First-principles data

crystal & space group & lab value & method & result \\
\hline
cubic bismuth oxide & #195 & Bi2O3 (monoclinic, P21/c): formation enthalpy -574 kJ/mol, or -1.19 eV/atom (298 K) & r2SCAN meta-GGA & energy of formation -1.24 eV/atom \\
monoclinic Sr23Zr4GeO32 & #8 & - & PBE0 & calculated band gap 4.54 eV \\
10H-silicon carbide & #156 & volume 10.34 Å³/atom (diffraction) & r²SCAN+rVV10 & volume 10.3 Å³/atom \\
hexagonal W4AlC3 & #194 & - & r2SCAN meta-GGA & energy of formation -0.04 eV/atom \\